PBE run on CoNiRu (P3m1, No. 156), Au substituting for Ru, 25% Au finished: density of states within about 0.4 eV of the Fermi energy = 1.393 states/eV per atom, spin polarization around the Fermi energy = -35.74 %, total spin moment per cell = 10.16 μ_B, maximum site-projected spin moment = 1.763 μ_B
RPBE run on AgInNi (I4mm, No. 107), (100) face, 7.9 Å film finished: theoretical electronic band gap = 0.0 eV
PBE run on ordered InP0.125As0.875 (I-42m, No. 121), neutral P antisite on the As site (site 2 of 3), 32-atom cell, from the pure elements (remark: doubtful: it includes the strain energy of another functional's geometry) finished: defect formation energy = -0.1 eV
PET-OMat-S (machine-learned potential) run on AsBa2CSc (P-6m2, No. 187), (11-20) face, 8.3 Å film finished: surface energy per unit area = 0.1 J/m2
PBE run on Ga6LaPd (P4/mmm, No. 123) finished: cell length a = 4.432 Å, c = 7.998 Å [experimental value: a = 4.376, c = 7.923 Å (single crystal, single-crystal X-ray diffraction)]
r2SCAN run on maslovite (BiPtTe), neutral Bi antisite on the Pt site, 24-atom cell, from the pure elements finished: defect formation energy = 2.2 eV
SevenNet-0 (machine-learned potential) run on Ag2Mo3Pt2W (Pm, No. 6) finished: ΔEf = 0.1 eV per atom
PBE run on Mn3AlC (Pm-3m) finished: density of states within about 0.4 eV of the Fermi energy = 0.814 states/eV per atom, spin polarization around the Fermi energy = -29.38 %, maximum site-projected spin moment = 1.198 μ_B [experimental value: ordered moment = 1.25 μB (perovskite type, for Mn)]